First-principles data

Within PET-OMat-S (machine-learned potential), monoclinic Ca3CoC4 (C2/m) (-0.5% (100) biaxial strain) (remark: doubtful: it relaxed to a cell whose proportions differ from the given one's by over 8%; without LO-TO splitting) is found to have an ω_max(Γ) of 1635 1/cm.
trigonal SrGe2S3 (P-3m1) was studied in LDA (remark: without LO-TO splitting), where its ω_max(Γ) equals 279 1/cm.
Within r2SCAN, AlIn3NP3 (Cm) (+2.4% shear strain between [100] and [010]) (remark: without LO-TO splitting) is found to have an ω_max(Γ) of 661 1/cm.
Within HSE06, MgAgF4 (P21/c) (remark: without LO-TO splitting) is found to have an ω_max(Γ) of 483 1/cm.
tetragonal MgZn2WN4 (I-42m) was studied in PET-MAD-S 1.6 (machine-learned potential) (remark: without LO-TO splitting), where its ω_max(Γ) equals 843 1/cm.
orthorhombic Cd2Sn2SSe2Te (Pmm2) was studied in LDA (remark: without LO-TO splitting), where its ω_max(Γ) equals 189 1/cm.
Within PET-OMat-S+D3(BJ) (machine-learned potential), beta-GaSe (P63/mmc) ((10-10) biaxial strain, ε∥ = +2%, ε⊥ = 0) (remark: without LO-TO splitting) is found to have an ω_max(Γ) of 295 1/cm. Experimentally, unstrained GaSe (hexagonal layered (beta), P63/mmc) has a highest zone-centre phonon of 306.4 cm⁻¹ (single crystal, Raman scattering).
Within PBEsol, rhombohedral B4PAs2Sb (R3m) (remark: without LO-TO splitting) is found to have an ω_max(Γ) of 781 1/cm.
monoclinic GaCl (C2/m) was studied in rVV10 (remark: without LO-TO splitting), where its ω_max(Γ) equals 291 1/cm.
tetragonal Ti3Mn2Fe (P4/mmm) (+3% (001) biaxial strain) was studied in GAM (remark: doubtful; without LO-TO splitting), where its ω_max(Γ) equals 240 1/cm.
RbKCa2P2 (P4mm) was studied in PBEsol (remark: without LO-TO splitting), where its ω_max(Γ) equals 252 1/cm.
hexagonal CaYB4 (P6/mmm) was studied in PET-OMat-S (machine-learned potential) (remark: without LO-TO splitting), where its ω_max(Γ) equals 644 1/cm.
MgZn7O8 (P3m1) (+3% biaxial strain in the (0001) plane, other dimensions held) was studied in PBEsol (remark: without LO-TO splitting), where its ω_max(Γ) equals 496 1/cm.
Within MACE-MPA-0 (machine-learned potential), tetragonal CdZnGe2Bi4 (I-4) (-3% (001) biaxial strain) (remark: without LO-TO splitting) is found to have an ω_max(Γ) of 170 1/cm.
Within PBEsol, tetragonal Ru3Ga (I4/mmm) (remark: without LO-TO splitting) is found to have an ω_max(Γ) of 248 1/cm.
Within PBEsol, trigonal Mg2CdZn3Se6 (P3m1) (remark: without LO-TO splitting) is found to have an ω_max(Γ) of 326 1/cm.
Within r2SCAN, tetragonal KAuC2 (P42/mmc) ((001) biaxial strain, ε∥ = +2.4%, ε⊥ = 0) (remark: without LO-TO splitting) is found to have an ω_max(Γ) of 1965 1/cm. Measurements on unstrained KAuC2 (P4/mmm) find a highest zone-centre phonon of 1997 cm⁻¹ (powder, Raman).
Within r2SCAN, rhombohedral RbZn2BO3Cl2 (R32) (remark: without LO-TO splitting) is found to have an ω_max(Γ) of 1262 1/cm.
BaSr2MgO (P4/mmm) was studied in PBEsol (remark: without LO-TO splitting), where its ω_max(Γ) equals 200 1/cm.
Within MACE-MPA-0 (machine-learned potential), Pd7Ag (Fm-3m) (remark: without LO-TO splitting) is found to have an ω_max(Γ) of 198 1/cm.
trigonal NaInS2 (P3m1) was studied in PBEsol (remark: doubtful; without LO-TO splitting), where its ω_max(Γ) equals 300 1/cm. Experiment gives NaInS2 (rhombohedral layered, R-3m) a highest zone-centre phonon of 293 cm⁻¹ (film, 300 K, Raman).
Within AM05, orthorhombic SrCaAu2Zn (Imm2) (ε_[001] = +2%, uniaxial) (remark: without LO-TO splitting) is found to have an ω_max(Γ) of 189 1/cm.
ZrIr2In (I4/mmm) was studied in PET-OMAD-S (machine-learned potential) (remark: without LO-TO splitting), where its ω_max(Γ) equals 215 1/cm.
tetragonal GeSiO4 (I41md) was studied in r2SCAN (remark: without LO-TO splitting), where its ω_max(Γ) equals 914 1/cm.